DFT results

| Crystal | Symmetry | Case | Method | Remark | Result | experiment |
|---|---|---|---|---|---|---|
| Au₂BiInO₄ | #164 | - | HSE06 | - | calculated electronic band gap 1.5 eV | - |
| Ge2Si | Imma | - | rev-vdW-DF2 | - | directional harmonic mean hole mass ⟨1/mh*⟩⁻¹ 0.081 m_e | - |
| B4 MgO | - | constrained to the ZnO lattice | PBEsol | - | K0 124 GPa | unstrained MgO (periclase, Fm-3m): bulk modulus 160 GPa (single crystal, 298 K, adiabatic) |
| W₂MoSi₆ | #21 | - | PET-OMat-S (machine-learned potential) | without LO-TO splitting | highest Γ-point phonon frequency 414 cm^-1 | - |
| Ba₂CaSn₃O₉ | #164 | - | PBEsol | - | formation energy from the elements -2.3 eV per atom | - |
| BaPbNb₂O₆ | #123 | - | MACE-MPA-0 (machine-learned potential) | - | formation energy from the elements -2.5 eV per atom | - |
| Hf₃ZrSe₈ | #12 | (100)-plane biaxial strain: +2%, cell clamped out of plane | revPBE | - | calculated direct band gap 0.711 eV | - |
| KLaSn₂O₆ | #123 | - | MACE-MPA-0 (machine-learned potential) | - | lowest zone-center optical phonon frequency (negative if imaginary) 48.58 cm^-1 | - |
| SnSiO₄ | #65 | -1% (001) biaxial strain | SCAN | - | average volume per atom 10 Å3/atom | - |
| hexagonal Gd₂O₃ | - | - | r2SCAN | - | average volume per atom 14 Å3/atom | Gd2O3 (Ia-3): volume 15.70 Å³/atom (diffraction) |
| NiPS₃ | - | isolated sheet | optB88-vdW | doubtful | work function φ 5.1 eV | - |
| MgZnF₄ | #141 | under 2.5 GPa | PBE+D3 | doubtful | directional harmonic mean hole mass ⟨1/mh*⟩⁻¹ 2.268 m_e | - |
| ZrWMo₄N₆ | #156 | - | r2SCAN | - | lattice parameter a 2.885 Å; c lattice constant 17.25 Å; mass density 9.918 g/cm3; average nearest-neighbor distance 2.176 Å; minimum first-shell coordination distance d_min of N 2.154 Å; distance from N to its farthest first-shell neighbor 2.299 Å | - |
| MnCoFe6 | Pmm2 | at 4 GPa | PBEsol | - | lattice parameter a 3.849 Å; b lattice parameter 4.863 Å; c lattice constant 4.215 Å; mass density 9.451 g/cm3; average nearest-neighbor distance 2.379 Å; minimum first-shell coordination distance d_min of Mn 2.386 Å | - |
| As₂P₅I₃ | #8 | - | PET-OMat-S (machine-learned potential) | doubtful: it includes the strain energy of another functional's geometry | formation energy from the elements 0.1 eV per atom | - |
| Ag₂Br₃ | #167 | - | SevenNet-0 (machine-learned potential) | - | formation energy from the elements -0.4 eV per atom | - |